thiogallate-type cadmium thioaluminate | DFT (PBEsol) | crystal density: 3.162 g/cm³ | cell length a: 5.522 Å | mean separation ⟨d⟩ between aluminum and its 4 closest neighbors: 2.263 Å [experiment: density = 3.06 g/cm³ (thiogallate), a = 5.564, c = 10.32 Å (defect chalcopyrite, 298 K)]
AuCu3-type YSn3 | DFT (PBEsol) | crystal density: 7.374 g/cm³ | mean NN distance: 3.284 Å | cell length a: 4.645 Å | avg. NN distance at the Sn site (12 neighbors): 3.284 Å [experiment: a = 4.667 Å (experimental value quoted from Kawashima et al.)]
Pt2In3 (space group P-3m1) | DFT (PBEsol) | crystal density: 12.31 g/cm³ | mean NN distance: 2.726 Å | cell length a: 4.541 Å | lattice parameter c: 5.546 Å | avg. NN distance at the Pt site (11 neighbors): 2.893 Å [experiment: a = 4.53, c = 5.51 Å (D5_13)]
K4I3Cl (space group Pm-3m) | DFT (PBEsol) | crystal density: 2.928 g/cm³ | mean NN distance: 3.437 Å | cell length a: 6.873 Å | mean separation ⟨d⟩ between chlorine and its 6 closest neighbors: 3.437 Å | mean separation ⟨d⟩ between iodine and its 6 closest neighbors: 3.437 Å
BeF2 (space group P6222) | r2SCAN meta-GGA | crystal density: 2.143 g/cm³ | lattice parameter c: 5.335 Å | minimum distance from Be to any other atom: 1.545 Å [experiment: a = 4.9, c = 5.38 Å (diffraction); BeF2 (amorphous): density = 1.986 g/cm³ (298 K)]
TiWGe4 (space group P4/mmm) | DFT (PBEsol) | crystal density: 9.514 g/cm³ | mean NN distance: 2.707 Å | cell length a: 3.299 Å | lattice parameter c: 8.373 Å | avg. NN distance at the Ti site (10 neighbors): 2.735 Å
CuAu-ordered AlGaAs2 (space group P-4m2) | DFT (PBEsol) | crystal density: 4.486 g/cm³ | mean NN distance: 2.456 Å | mean separation ⟨d⟩ between gallium and its 4 closest neighbors: 2.456 Å | mean separation ⟨d⟩ between aluminum and its 4 closest neighbors: 2.456 Å
zinc-blende cadmium selenide (space group F-43m), (001) biaxial strain, ε = +0.5% | DFT (PBEsol) | crystal density: 5.636 g/cm³ | mean NN distance: 2.636 Å | minimum first-shell coordination distance d_min of Se: 2.636 Å | distance from selenium to the furthest atom in its first coordination sphere: 2.636 Å | strain perpendicular to the (001) plane: -0.733 % [experiment: unstrained CdSe (sphalerite, F-43m): density = 5.674 g/cm³]